Computed values

Task: estimate the DFT-PBEsol result for orthorhombic NbO8TaV2 (#44) (no spin).
Answer: average DOS within approximately ±0.4 eV of the Fermi level 0.567 states/eV per atom

Q: What does optB88-vdW give for tetragonal aluminium phosphate (AlPO4) (#82) (-2.25% biaxial strain in the (001) plane, other dimensions held)?
A: The average electron effective mass is 0.55 m0.

As measured, Al0.5Ga1.5O3 (alloy, monoclinic beta, C2/m) has a band gap of 5.15 eV (film, XPS energy loss onset).
Task: estimate the RPBE result for Ga3AlO6 (Cm) (+1% uniaxial strain along [010]).
Answer: theoretical VBM–CBM gap 2.76 eV

Experiment gives MoN (P63mc) a volume of 10.01 Å³/atom (diffraction).
Q: What does PET-OMAD-S (machine-learned potential) give for delta3-molybdenum mononitride?
A: The average volume per atom is 9.8 Å^3/atom.